Q: What does DFT-HSE06 give for monoclinic Sn₃CdPb₂S₆ in C2/m?
A: The theoretical band gap is 0.90 eV.

Q: What does DFT-PBEsol give for BaHfP2O8 in C2/m?
A: The theoretical band gap is 4.97 eV.

Task: estimate the DFT-PBEsol result for cubic Mn₄TiSc in F-43m.
Answer: D(E) averaged from about 0.2 eV below to about 0.2 eV above E_F 1.259 states/eV per atom, spin polarisation of the electronic states near the Fermi level 32.25 % and highest spin magnetic moment among all atomic sites 0.428 Bohr magnetons

Task: estimate the DFT-HSE06 result for cubic Pd₃V in Pm-3m.
Answer: D(E) averaged from about 0.2 eV below to about 0.2 eV above E_F 0.708 states/eV per atom, spin polarisation of the electronic states near the Fermi level 35.17 % and highest spin magnetic moment among all atomic sites 2.197 Bohr magnetons

Q: What does WC give for monoclinic Ga₃Zr₄Si₅ in Cm (remark: doubtful: it includes the strain energy of another functional's geometry)?
A: The formation energy is -0.66 eV/atom.

Task: estimate the HSEsol result for rhombohedral AlGaB₃N₅ in R3m (remark: without LO-TO splitting).
Answer: ω_max(Γ) 1268 cm⁻¹

Q: What does HISS give for rhombohedral Pt₄Ru in R-3m?
A: The theoretical band gap is 0.00 eV.

Task: estimate the r2SCAN+D3(BJ) result for stibnite (antimony trisulfide).
Answer: unit-cell parameter a 11.46 Å, b lattice parameter 3.837 Å, unit-cell parameter c 11.20 Å, volumetric mass density 4.584 g cm⁻³, ⟨d_NN⟩ 2.502 Å and shortest Sb–neighbor distance in the first coordination shell 2.463 Å
Experimentally, it has a = 11.334 Å (powder XRD, on the paper's own axes) and a density of 4.5 g/cm³ (stibnite, specific gravity).

Task: estimate the DFT-r2SCAN result for monoclinic InRbI₂ in C2/c.
Answer: one-third of the trace of the high-frequency dielectric tensor 4.025 and long-wavelength index of refraction (isotropic average) 2.006

Task: estimate the DFT-r2SCAN result for triclinic Sn₂Ti₂Te₃SSe₄ in P1.
Answer: avg. distance from Te to its 2 NNs 2.689 Å

Task: estimate the r2SCAN+SOC result for Ti2Ge in I4/mcm.
Answer: volume per atom 16.1 Å³ per atom

Task: estimate the DFT-HSE06 result for hexagonal InCu₆Cd in P-6m2.
Answer: bulk modulus B_0 103 GPa

Q: What does DFT-PBEsol give for tetragonal GaHfCo₂ in P4/mmm?
A: The volume per atom is 13.2 Å³ per atom.

Task: estimate the MACE-MPA-0 (machine-learned potential) result for tetragonal NbHfSc₂Ge₂ in P-4m2 (same cell size and shape as Sc₂TiNbGe₂).
Answer: lowest zone-centre optic mode frequency (negative when imaginary) 106.7 cm⁻¹

Task: estimate the DFT-r2SCAN result for tetragonal Zr₂SiSb₃ in P-4m2.
Answer: D(E) averaged from about 0.2 eV below to about 0.2 eV above E_F 0.284 states/eV per atom, intraband plasma frequency ω_p (isotropic average) 3.385 eV, ab-plane unscreened plasma frequency 3.973 eV, Drude plasma energy ħω_p along the c axis 1.676 eV, direction-averaged resistivity scaling figure of merit (ρ_0λ) 27.47 10⁻¹⁶ Ω m² and in-plane ρλ product 20.15 10⁻¹⁶ Ω m²

Task: estimate the DFT (LDA) result for tetragonal Pd₅FeCo₂ in I4/mmm.
Answer: D(E) averaged from about 0.2 eV below to about 0.2 eV above E_F 1.058 states/eV per atom, spin polarisation of the electronic states near the Fermi level -69.54 % and highest spin magnetic moment among all atomic sites 3.046 Bohr magnetons

Q: What does DFT-r2SCAN give for Mg2ZnS2Te in Cmc21?
A: The one-third of the trace of the high-frequency dielectric tensor is 4.881 and the long-wavelength index of refraction (isotropic average) is 2.209.

Q: What does PBEsol+SOC give for cubic CoMn₂Ge in F-43m (remark: doubtful)?
A: The magnetic moment per atom is 0.75 Bohr magnetons per atom.
In experiments on it, the saturation moment per atom is 0.7475 μB (polycrystal, 5 K, SQUID).

Task: estimate the DFT-r2SCAN result for orthorhombic Ga₂Ru in Fddd.
Answer: theoretical band gap 0.27 eV
As measured, Ga2Ru (Fddd) has a band gap of 0.42 eV (thermal gap).

Q: What does DFT (LDA) give for RbHS in R3m (at 3 GPa)?
A: The one-third of the trace of the high-frequency dielectric tensor is 3.257, the long-wavelength index of refraction (isotropic average) is 1.805 and the Δn (n_e − n_o) is -0.091.

Q: What does PET-OMAD-S (machine-learned potential) give for MgCdS2 in P4/mmm (on the lattice of MgCdSe2)?
A: The lowest zone-centre optic mode frequency (negative when imaginary) is 61.26 cm⁻¹.

Q: What does DFT-PBEsol give for tetragonal ZnSr₄O₅ in I4/mmm (remark: doubtful)?
A: The directionally averaged hole effective mass (harmonic mean) is 1.819 m₀.

Q: What does DFT-r2SCAN give for tetragonal Sn₂MnCr₃ in P4mm?
A: The volumetric mass density is 8.859 g cm⁻³, the ⟨d_NN⟩ is 2.547 Å, the unit-cell parameter a is 3.062 Å, the unit-cell parameter c is 8.965 Å and the mean distance between the tin site and the 14 closest atoms is 2.835 Å.

Task: estimate the DFT-r2SCAN result for tetragonal CuPd₂Fe in P4/mmm (-1.5% [001] uniaxial strain).
Answer: lowest zone-centre optic mode frequency (negative when imaginary) 106.2 cm⁻¹

Task: estimate the AM05 result for monoclinic Ti₂HfSc₃P₆ in C2/m.
Answer: D(E) averaged from about 0.4 eV below to about 0.4 eV above E_F 0.445 states/eV per atom

Task: estimate the DFT-r2SCAN result for tetragonal SnIn₂S in I-42d (+1.5% biaxial strain parallel to (001)).
Answer: lattice strain perpendicular to the (001) planes -1.736 %

Q: What does HISS give for tetragonal Rh₂FeTa in P4/mmm (remark: doubtful: it relaxed to a cell whose proportions differ from the given one's by over 8%; without LO-TO splitting)?
A: The ω_max(Γ) is 258 cm⁻¹.

Task: estimate the MACE-MPA-0 (machine-learned potential) result for rhombohedral PbGa₂BaO₆ in R-3.
Answer: isotropic shear modulus μ (Hill approximation) 33.76 GPa, VRH Young's modulus 90.06 GPa, elastic stiffness constant C11 190.1 GPa, elastic stiffness constant C12 85.22 GPa, elastic stiffness constant C13 40.24 GPa and elastic stiffness constant C33 131.0 GPa

Task: estimate the DFT-PBEsol result for TiGeO4 in I-4m2 (1 + 1 superlattice).
Answer: highest Γ-point phonon frequency of the simulation cell 743.3 cm⁻¹

Q: What does DFT-r2SCAN give for Ca2VAsO7 in Cm (+0.5% uniaxial strain along [100])?
A: The unit-cell parameter a is 7.195 Å, the b lattice parameter is 9.269 Å, the unit-cell parameter c is 4.916 Å, the volumetric mass density is 3.293 g cm⁻³, the ⟨d_NN⟩ is 1.803 Å and the shortest V–neighbor distance in the first coordination shell is 1.687 Å.

Task: estimate the rVV10 result for monoclinic BiAs₃S₆ in P2₁/m.
Answer: volume per atom 23.5 Å³ per atom

Q: What does DFT-PBEsol give for rhombohedral Al₃ScZn₂O₈ in R-3m?
A: The volume per atom is 10.0 Å³ per atom.